band alignment in G0W0 (on r2SCAN's bands) predicts that the (110) zincblende ZnSe surface has an ionisation energy by G0W0 at the most stable face of 6.86 eV and an electron affinity by G0W0 of 4.04 eV. In the lab, it shows an ionisation energy of 6.82 eV ((110) face) and an electron affinity of 4.12 eV ((110) face, photoemission ionisation energy minus band gap).
r2SCAN meta-GGA predicts that the (110) KInSe2 surface (space group No. 122) has a surface energy of 0.35 J/m2.
r2SCAN meta-GGA gives Ba7Sr8Mg(O2)16 (space group No. 1) a volume of 15.5 Å³/atom.
r2SCAN meta-GGA gives the (113) surface of Pr3BiO4Br4 (space group P4mm) a surface energy of 0.54 J/m2.
r2SCAN meta-GGA gives the (11-23) LaMg3Sb3 surface (space group No. 148) an adsorption energy of whole H2O in r2SCAN of -0.87 eV.
derived from HSE06, and from the study of self-trapping (r2SCAN+rVV10, with the carrier's self-interaction removed) predicts that Rb3TaSe4 (space group No. 62) has a calculated band gap less the depth of the self-trapped hole's level of 2.75 eV.
the study of a defect in HSE06 (with r2SCAN's lattice and size correction) gives Cr at the Zr position in baddeleyite (ZrO2) a defect's donor level by HSE06, below the conduction-band bottom of 4.34 eV, a defect's acceptor level by HSE06, above the valence-band top of 1.53 eV and a defect's deepest level by HSE06, from the nearer band edge of 1.53 eV.
r2SCAN meta-GGA gives the (301) Ni5Ir4 surface (space group No. 139) a surface energy of 2.22 J/m2.
r2SCAN+rVV10 predicts that the (001) BiSnSe2Br surface (space group No. 12) has an ionization potential of 4.99 eV.
r2SCAN+rVV10 predicts that Y2O2(O2) (space group C2/m) has a density of 5.26 g/cm³, an energy above competing phases of -17 meV/atom and a cohesive energy of 6.64 eV/atom.
r2SCAN meta-GGA gives Mn5ZnGa4 (space group P4/mmm) a formation energy of -0.20 eV/atom.
r2SCAN+U predicts that Ca3V2O8 (space group No. 12) has a formation energy of -3.01 eV/atom. As measured, Ca3V2O8 (R3c) has a formation enthalpy of -3782.5 kJ/mol (298 K).
r2SCAN meta-GGA gives Zr4V4Ni3Ru (space group No. 6) a calculated band gap of 0.00 eV.
r2SCAN meta-GGA predicts that NaV2O4 (space group No. 15) has a shear modulus of 39 GPa and a Young's modulus of 101 GPa.
derived from a search for surface states (r2SCAN) gives cubic LaAlO3 (space group No. 221) (remark: may differ on a face or cut of like energy; the crystal distorts in a learned potential) a share of the crystal's semilocal gap that the face keeps of 95 %.
r2SCAN meta-GGA gives DyPtGa2 (space group No. 63) (remark: 4f moments left out) a magnetic moment of 0.00 μB/atom.